Simulation summary

Crystal	Space group	Case	Theory	Remark	Result	observed
tiemannite (mercury selenide)	-	-	G₀W₀@HSE06 with spin-orbit coupling	-	E_inv (G0W0, negative for inverted bands) -0.34 eV; class margin from G₀W₀ quasiparticle energies 0.33 eV	-
tetragonal BeMgS₂	No. 122	temperature: 300	Boltzmann equation in PET-MAD, on a structure that the potential relaxed and DFT didn't	-	directionally averaged lattice contribution to the thermal conductivity at room temperature (MLFF + BTE) 24.58 W m⁻¹ K⁻¹; κ_L along the highest-κ_L direction (BTE, MLIP, 300 K) 25.98 W m⁻¹ K⁻¹; smallest principal value of the MLIP-based BTE lattice thermal conductivity tensor at room temperature 21.80 W m⁻¹ K⁻¹; ratio of largest to smallest principal lattice thermal conductivity at room temperature from the phonon Boltzmann equation with a machine-learnt potential 1.19; MLIP-BTE average κ_lat at room temperature with no isotope scattering 25.58 W m⁻¹ K⁻¹; mean frequency-normalised phonon linewidth at room temperature from MLIP-based Boltzmann transport 0.54 %	-
monoclinic ZnSi₃ON₄	No. 12	-	r²SCAN	-	formation energy from the elements -1.36 eV per atom	-
Lu3HfN4	Cmmm	spin-orbit: if heavy	the bands' velocities (r2SCAN, with PBEsol's spin-orbit correction)	-	r2SCAN plasma energy including any spin-orbit correction 5.19 eV	-
hexagonal IrW₃C₂	No. 187	-	r²SCAN	-	K_0 374 GPa	-
tetragonal Rh₂SrSb₂(201) surface	No. 129	-	r²SCAN	-	work function φ 3.50 eV	-
tetragonal GaAuI₄	No. 82	-	r²SCAN	-	formation energy from the elements -0.39 eV per atom	-
orthorhombic AlZr₄N₂	No. 63	-	r²SCAN	-	formation energy from the elements -1.29 eV per atom	-
BaWO3F2	Ama2	-	HSE06	-	ion-clamped dielectric constant 2.87; lowest optical phonon frequency at Γ 22 cm⁻¹; ω_max(Γ) with LO–TO splitting 990 cm⁻¹	-
ScBeCH	R-3m	-	HSE06	-	calculated band gap E_g 0.00 eV	-
β-boron trioxide	No. 36	-	first-order quasi-harmonic phonons in HSE06 (with r2SCAN's k-mesh correction)	-	HSE06 volume at room temperature including vibrational effects 7.54 A^3/atom; proportion of the positive thermal expansion contribution cancelled by negative-Grüneisen phonons at room temperature in HSE06 0.00 %	B2O3 (P3121): volume 9.05 Å³/atom (diffraction)
Sc2O3	R-3c	temperature: 300	r²SCAN	-	κ_L,c(300 K) from DFT (r2SCAN) + phonon BTE 15.68 W m⁻¹ K⁻¹	Sc2O3 (Ia-3): thermal conductivity 16.5 W/(m K) (single crystal)
orthorhombic sodium cuprate(III)	No. 62	temperature: 300	Boltzmann equation in r2SCAN+U	-	mean relative phonon linewidth at room temperature (r2SCAN+U) 2.0 %; κ_C/(κ_P + κ_C) at room temperature (r2SCAN+U phonon BTE) 5.19 %	-
pyrite-type NiSe2	Pa-3	-	Boltzmann equation in r2SCAN	-	r2SCAN BTE coherent share of κ_lat at room temperature 2.41 %; average phonon linewidth-to-frequency ratio at room temperature from the Boltzmann transport equation with r2SCAN 0.65 %	-
trigonal DySi₃O	No. 164	-	r2SCAN+rVV10	4f moments left out	total magnetic moment per atom 0.00 Bohr magnetons per atom	-
tetragonal Be₂NiCo	No. 139	-	r²SCAN	-	r2SCAN resistivity of a square wire of width 8 nm at room temperature, including any spin-orbit correction 13.9 μΩ·cm; Drude relaxation time at room temperature (r2SCAN, with any spin-orbit correction) 37.3 fs; Ziman resistivity ρ_e-ph at T = 77 K (r²SCAN plus SOC correction, if any) 0.28 μΩ·cm; r2SCAN plasma energy including any spin-orbit correction 5.93 eV; r2SCAN phonon-limited temperature coefficient of resistivity α at room temperature with any correction for spin-orbit coupling 0.442 % per K; ρ_max/ρ_min over directions (r2SCAN, SOC-corrected where applicable) 1.06	-
tetragonal tungsten oxytetrabromide(110) surface	No. 79	-	r²SCAN	-	γ_surf 0.04 J/m²	-
trigonal silicon carbide	No. 164	temperature: 900, bands: hse06, carriers: holes, doping: 19	r2SCAN's bands fitted to HSE06's (with spin-orbit coupling)	-	E_CBM − E_VBM of the bands used (HSE06+SOC) 1.25 eV	-
orthorhombic WCa₃N₃	No. 63	-	r²SCAN	-	G-modulus 53 GPa; tensile modulus 132 GPa	-
cubic Cd₃Ag₄Mg	No. 229	-	r²SCAN	-	charge-current spin polarization P_j (majority spin positive) 0.00 %; lowest plasma frequency ω_p along any direction 8.50 eV; largest principal value of the plasma frequency tensor 8.50 eV; resistivity × mean free path (ρλ) 9.9 10⁻¹⁶ Ω m²; ρλ figure of merit along the optimum axis 9.9 10⁻¹⁶ Ω m²; worst-axis ρλ product 9.9 10⁻¹⁶ Ω m²	-
rhombohedral TbNdCa₃Te₂Se₃	No. 160	-	r2SCAN+rVV10	-	spectral width of the transparent region above the lowest plasmon frequency 0.00 eV; width of the energy window where the principal components of Re ε differ in sign 0.52 eV; chroma √(a*² + b*²) 6; lightness L* 49; CIELAB a* 3; CIELAB yellow-blue coordinate b* 5	-
HgZnAs4	P41	-	HSE06	-	calculated direct band gap 1.10 eV	-
TiGe7O16	P2/m	-	HSE06	-	lattice thermal conductivity along the most conductive direction at room temperature from the Boltzmann transport equation with HSE06 40.81 W m⁻¹ K⁻¹	-
monoclinic HoGeF₇	No. 14	-	r2SCAN0	-	formation energy from the elements -3.61 eV per atom	-
SO2Cl2	Fdd2	(111) surface	r2SCAN+rVV10	-	γ_surf 0.15 J/m²	-
cubic beryllium diboride	No. 216	-	r2SCAN with the gap of HSE06, with independent particles	-	maximum refractive index over all polarization directions at a wavelength of 1550 nm 3.60	-
tetragonal Ti₄ScN₅	No. 139	-	r²SCAN	-	theoretical density 5.18 g cm⁻³; energy relative to the most stable decomposition products 20 meV per atom; cohesive energy (E_coh) 6.64 eV per atom; N(E_F) 0.38 per eV per atom	-
tetragonal Al₃Cu₂Mn₂Cr₃Si₈	No. 123	-	r²SCAN	-	K_0 189 GPa	-
tetragonal Zr₄O₅F	No. 111	-	G₀W₀@r2SCAN	-	Fermi-level band narrowing in r2SCAN-based single-shot GW -6 %; r2SCAN+G0W0 occupied QP bandwidth 3.92 eV; G0W0 quasiparticle weight at the Fermi level (r2SCAN starting point) 0.65	-
tetragonal Zn₂BeVNb₄	No. 140	-	r²SCAN	-	theoretical density 7.58 g cm⁻³; energy relative to the most stable decomposition products 71 meV per atom; cohesive energy (E_coh) 4.71 eV per atom; N(E_F) 0.70 per eV per atom	-
CuHgCdZnAlTe5	P1	-	HSE06	-	calculated band gap E_g 1.53 eV	-
MgNiO2	R-3m	temperature: 300	Boltzmann equation in r2SCAN+U	without scattering by spins	average lattice thermal conductivity at room temperature (r2SCAN+U) 25.2 W m⁻¹ K⁻¹; lowest directional κ_L at room temperature (r2SCAN+U, phonon BTE) 21.83 W m⁻¹ K⁻¹; ratio of maximum to minimum directional lattice thermal conductivity at room temperature from the Boltzmann transport equation with r2SCAN+U 1.23	-